PBE gives K$_2$MgMnF$_6$ in C2/m (remark: without LO-TO splitting) a highest-frequency Γ mode without LO–TO splitting of 424 1/cm.
PET-OMat-S (machine-learned potential) predicts that AgCuAl$_3$ in P2/m (remark: without LO-TO splitting) has a highest-frequency Γ mode without LO–TO splitting of 323 1/cm.
PBEsol predicts that 2H-CuGaO$_2$ in P6$_3$/mmc (remark: without LO-TO splitting) has a highest-frequency Γ mode without LO–TO splitting of 749 1/cm. When CuGaO2 (rhombohedral delafossite, R-3m) is measured, the highest zone-centre phonon is 729 cm⁻¹ (Raman spectroscopy).
LDA predicts that CdZn$_5$Te$_6$ in C222 (remark: without LO-TO splitting) has a highest-frequency Γ mode without LO–TO splitting of 205 1/cm.